Simulation summary

monoclinic In<sub>6</sub>SbAs<sub>4</sub>P (Cm)
functional: r²SCAN
arithmetic mean of the Voigt and Reuss shear moduli: 27.79 GPa
isotropic Young's modulus in the Voigt–Reuss–Hill (VRH) scheme: 71.56 GPa
Hill-averaged Poisson ratio: 0.288
estimated Vickers hardness (empirical correlation): 4.196 GPa
isotropic aggregate V<sub>P</sub>: 4.140 km/s
speed of sound (shear waves, polycrystal): 2.260 km/s

cubic PdPt<sub>3</sub> (Pm-3m)
functional: r²SCAN
arithmetic mean of the Voigt and Reuss shear moduli: 60.19 GPa
isotropic Young's modulus in the Voigt–Reuss–Hill (VRH) scheme: 167.3 GPa
mixing energy relative to Pt and Pd in the Fm-3m structure: -33.10 meV per atom
Hill-averaged Poisson ratio: 0.390
isotropic aggregate V<sub>P</sub>: 4.199 km/s
speed of sound (shear waves, polycrystal): 1.785 km/s

trigonal WCrP<sub>2</sub> (P3m1)
functional: PET-OMat-S (machine-learned potential)
arithmetic mean of the Voigt and Reuss shear moduli: 129.0 GPa
isotropic Young's modulus in the Voigt–Reuss–Hill (VRH) scheme: 318.1 GPa
c<sub>11</sub>: 287.4 GPa
c<sub>12</sub>: 97.18 GPa
c<sub>13</sub>: 162.9 GPa
c<sub>33</sub>: 446.2 GPa

B1 magnesium monoxide
functional: CHGNet 0.3.0 (machine-learned potential)
arithmetic mean of the Voigt and Reuss shear moduli: 78.24 GPa
isotropic Young's modulus in the Voigt–Reuss–Hill (VRH) scheme: 194.7 GPa
c<sub>11</sub>: 214.7 GPa
c<sub>12</sub>: 82.88 GPa
c<sub>44</sub>: 87.74 GPa
Hill-averaged Poisson ratio: 0.244
experiment: shear modulus 132 GPa (298 K), Young's modulus 310 GPa (ceramic, typical value), C11 286 GPa (single crystal, 298 K, adiabatic), C12 93 GPa (periclase, single crystal, 298 K), C44 155 GPa (rocksalt (cubic periclase), single crystal, 300 K, Brillouin light scattering), Poisson's ratio 0.18 (295 K, Voigt-Reuss-Hill average of measured elastic constants)

triclinic La<sub>9</sub>Pd<sub>2</sub>Pt<sub>4</sub> (P1)
functional: SevenNet-l3i5 (machine-learned potential)
arithmetic mean of the Voigt and Reuss shear moduli: 5.79 GPa
isotropic Young's modulus in the Voigt–Reuss–Hill (VRH) scheme: 16.72 GPa
max. Γ phonon freq. (computed cell): 116.5 cm-1
E<sub>mix</sub> (ref. La<sub>3</sub>Pt<sub>2</sub> and La<sub>3</sub>Pd<sub>2</sub>, both R-3): -1.388 meV per atom
Hill-averaged Poisson ratio: 0.444
isotropic aggregate V<sub>P</sub>: 2.552 km/s

rhombohedral FeCo<sub>6</sub> (R-3m)
functional: MEAM (force field)
arithmetic mean of the Voigt and Reuss shear moduli: 87.82 GPa
isotropic Young's modulus in the Voigt–Reuss–Hill (VRH) scheme: 230.1 GPa
c<sub>11</sub>: 320.3 GPa
c<sub>12</sub>: 138.3 GPa
c<sub>13</sub>: 136.9 GPa
c<sub>33</sub>: 357.0 GPa

Al3InO6 (Pc)
functional: MACE-MPA-0+D3(BJ) (machine-learned potential)
arithmetic mean of the Voigt and Reuss shear moduli: 116.0 GPa
isotropic Young's modulus in the Voigt–Reuss–Hill (VRH) scheme: 295.7 GPa
max. Γ phonon freq. (computed cell): 736.7 cm-1
E<sub>mix</sub> (ref. In<sub>2</sub>O<sub>3</sub> and Al<sub>2</sub>O<sub>3</sub>, both Pbcn): 31.37 meV per atom
Hill-averaged Poisson ratio: 0.275
isotropic aggregate V<sub>P</sub>: 8.443 km/s

cubic Al<sub>4</sub>AsP<sub>3</sub> (P-43m)
functional: PET-MAD-S 1.6+D3(BJ) (machine-learned potential)
arithmetic mean of the Voigt and Reuss shear moduli: 45.49 GPa
isotropic Young's modulus in the Voigt–Reuss–Hill (VRH) scheme: 114.5 GPa
max. Γ phonon freq. (computed cell): 429.5 cm-1
E<sub>mix</sub> (ref. AlP and AlAs, both F-43m): 5.421 meV per atom
Hill-averaged Poisson ratio: 0.258
estimated Vickers hardness (empirical correlation): 6.869 GPa

Sn2Si3Ge (Cm)
functional: PET-OMAD-S (machine-learned potential)
arithmetic mean of the Voigt and Reuss shear moduli: 31.12 GPa
isotropic Young's modulus in the Voigt–Reuss–Hill (VRH) scheme: 80.15 GPa
max. Γ phonon freq. (computed cell): 451.9 cm-1
E<sub>mix</sub> (ref. SnSi<sub>2</sub> and SnGe<sub>2</sub>, both C2/m): 3.745 meV per atom

monoclinic AlGaPSb (Pm)
functional: PET-OMat-S (machine-learned potential)
arithmetic mean of the Voigt and Reuss shear moduli: 32.34 GPa
isotropic Young's modulus in the Voigt–Reuss–Hill (VRH) scheme: 81.52 GPa
Hill-averaged Poisson ratio: 0.260
estimated Vickers hardness (empirical correlation): 4.883 GPa
isotropic aggregate V<sub>P</sub>: 4.939 km/s
speed of sound (shear waves, polycrystal): 2.811 km/s

orthorhombic Ti<sub>2</sub>N<sub>2</sub>S (Cmc2<sub>1</sub>)
functional: SevenNet-0 (machine-learned potential)
arithmetic mean of the Voigt and Reuss shear moduli: 14.42 GPa
isotropic Young's modulus in the Voigt–Reuss–Hill (VRH) scheme: 34.82 GPa
max. Γ phonon freq. (computed cell): 618.7 cm-1
Hill-averaged Poisson ratio: 0.207
isotropic aggregate V<sub>P</sub>: 3.749 km/s
speed of sound (shear waves, polycrystal): 2.278 km/s

monoclinic Bi<sub>4</sub>SSe<sub>3</sub>Te<sub>2</sub> (C2/m)
functional: PET-MAD-S 1.6+D3(BJ) (machine-learned potential)
arithmetic mean of the Voigt and Reuss shear moduli: 19.32 GPa
isotropic Young's modulus in the Voigt–Reuss–Hill (VRH) scheme: 48.68 GPa

monoclinic Mn<sub>2</sub>Fe<sub>3</sub> (C2/m)
functional: MACE-MPA-0 (machine-learned potential)
arithmetic mean of the Voigt and Reuss shear moduli: 76.15 GPa
isotropic Young's modulus in the Voigt–Reuss–Hill (VRH) scheme: 180.2 GPa
Hill-averaged Poisson ratio: 0.183
isotropic aggregate V<sub>P</sub>: 4.858 km/s
speed of sound (shear waves, polycrystal): 3.025 km/s
θ<sub>D</sub> from elastic constants: 445.3 K

ScAlO3 (R3c)
functional: rigid-ion Morse (force field)
arithmetic mean of the Voigt and Reuss shear moduli: 106.2 GPa
isotropic Young's modulus in the Voigt–Reuss–Hill (VRH) scheme: 272.9 GPa
c<sub>11</sub>: 408.2 GPa
c<sub>12</sub>: 170.7 GPa
c<sub>13</sub>: 119.5 GPa
c<sub>33</sub>: 302.4 GPa
experiment: ScAlO3 (perovskite, Pnma): shear modulus 140 GPa (isotropic aggregate)

monoclinic TaNbC<sub>2</sub> (C2/m)
functional: PET-OMAD-S (machine-learned potential)
arithmetic mean of the Voigt and Reuss shear moduli: 145.3 GPa
isotropic Young's modulus in the Voigt–Reuss–Hill (VRH) scheme: 373.9 GPa
Hill-averaged Poisson ratio: 0.286

monoclinic AlGa<sub>3</sub>PAs<sub>2</sub>Sb (Cm)
functional: PET-OMat-S (machine-learned potential)
arithmetic mean of the Voigt and Reuss shear moduli: 37.34 GPa
isotropic Young's modulus in the Voigt–Reuss–Hill (VRH) scheme: 92.59 GPa
max. Γ phonon freq. (computed cell): 372.3 cm-1
E<sub>mix</sub> (ref. Ga<sub>4</sub>PAs<sub>2</sub>Sb and Al<sub>4</sub>PAs<sub>2</sub>Sb, both P-42m): 0.712 meV per atom
Hill-averaged Poisson ratio: 0.240
estimated Vickers hardness (empirical correlation): 5.638 GPa

TaVN2 (P-6m2)
functional: GGA-PBEsol
arithmetic mean of the Voigt and Reuss shear moduli: 256.1 GPa
isotropic Young's modulus in the Voigt–Reuss–Hill (VRH) scheme: 619.6 GPa
c<sub>11</sub>: 651.7 GPa
c<sub>12</sub>: 203.3 GPa
c<sub>13</sub>: 153.5 GPa
c<sub>33</sub>: 894.6 GPa

cubic Rb<sub>4</sub>CaCd<sub>3</sub>Cl<sub>12</sub> (Im-3m)
functional: SevenNet-l3i5+D3(BJ) (machine-learned potential)
arithmetic mean of the Voigt and Reuss shear moduli: 13.62 GPa
isotropic Young's modulus in the Voigt–Reuss–Hill (VRH) scheme: 35.55 GPa
max. Γ phonon freq. (computed cell): 278.3 cm-1
Hill-averaged Poisson ratio: 0.305
isotropic aggregate V<sub>P</sub>: 3.852 km/s
speed of sound (shear waves, polycrystal): 2.039 km/s

monoclinic BiSb<sub>3</sub>Te<sub>6</sub> (Pm)
functional: PET-OMat-S+D3(BJ) (machine-learned potential)
arithmetic mean of the Voigt and Reuss shear moduli: 15.99 GPa
isotropic Young's modulus in the Voigt–Reuss–Hill (VRH) scheme: 40.74 GPa
Hill-averaged Poisson ratio: 0.274
experiment: BiSb3Te6 (alloy, R-3m): shear modulus 20 GPa (ultrasonic pulse-echo); Bi0.5Sb1.5Te3 (alloy, R-3m): Young's modulus 51 GPa (polycrystal, melt spun, plasma activated sintered, pulse-echo), Poisson's ratio 0.28 (polycrystal, melt spun, plasma activated sintered)

orthorhombic PdNi (Pmmn)
functional: SevenNet-0 (machine-learned potential)
arithmetic mean of the Voigt and Reuss shear moduli: 46.54 GPa
isotropic Young's modulus in the Voigt–Reuss–Hill (VRH) scheme: 129.0 GPa
Hill-averaged Poisson ratio: 0.386
isotropic aggregate V<sub>P</sub>: 4.926 km/s
speed of sound (shear waves, polycrystal): 2.124 km/s
θ<sub>D</sub> from elastic constants: 301.6 K

hexagonal AgCuAl<sub>2</sub> (P-6m2)
functional: SevenNet-0 (machine-learned potential)
arithmetic mean of the Voigt and Reuss shear moduli: 19.51 GPa
isotropic Young's modulus in the Voigt–Reuss–Hill (VRH) scheme: 54.91 GPa
c<sub>11</sub>: 108.4 GPa
c<sub>12</sub>: 83.33 GPa
c<sub>13</sub>: 90.48 GPa
c<sub>33</sub>: 174.6 GPa

monoclinic Cd<sub>4</sub>Zn<sub>2</sub>TeS<sub>5</sub> (C2)
functional: PET-MAD-S 1.6+D3(BJ) (machine-learned potential)
arithmetic mean of the Voigt and Reuss shear moduli: 19.34 GPa
isotropic Young's modulus in the Voigt–Reuss–Hill (VRH) scheme: 52.50 GPa
max. Γ phonon freq. (computed cell): 308.3 cm-1
E<sub>mix</sub> (ref. Cd<sub>2</sub>ZnTe<sub>3</sub> and Cd<sub>2</sub>ZnS<sub>3</sub>, both C2): 21.15 meV per atom
Hill-averaged Poisson ratio: 0.357
isotropic aggregate V<sub>P</sub>: 4.197 km/s

triclinic Sn<sub>2</sub>GeSiO<sub>8</sub> (P-1)
functional: MACE-MPA-0+D3(BJ) (machine-learned potential)
arithmetic mean of the Voigt and Reuss shear moduli: 118.8 GPa
isotropic Young's modulus in the Voigt–Reuss–Hill (VRH) scheme: 300.2 GPa
max. Γ phonon freq. (computed cell): 795.8 cm-1
E<sub>mix</sub> (ref. Ge<sub>3</sub>SiO<sub>8</sub> and Sn<sub>3</sub>SiO<sub>8</sub>, both C2/m): 14.66 meV per atom

orthorhombic Ni<sub>2</sub>GeSi (Pmc2<sub>1</sub>)
functional: PET-OMat-S (machine-learned potential)
arithmetic mean of the Voigt and Reuss shear moduli: 55.97 GPa
isotropic Young's modulus in the Voigt–Reuss–Hill (VRH) scheme: 149.1 GPa
Hill-averaged Poisson ratio: 0.332
isotropic aggregate V<sub>P</sub>: 5.626 km/s
speed of sound (shear waves, polycrystal): 2.823 km/s
θ<sub>D</sub> from elastic constants: 402.0 K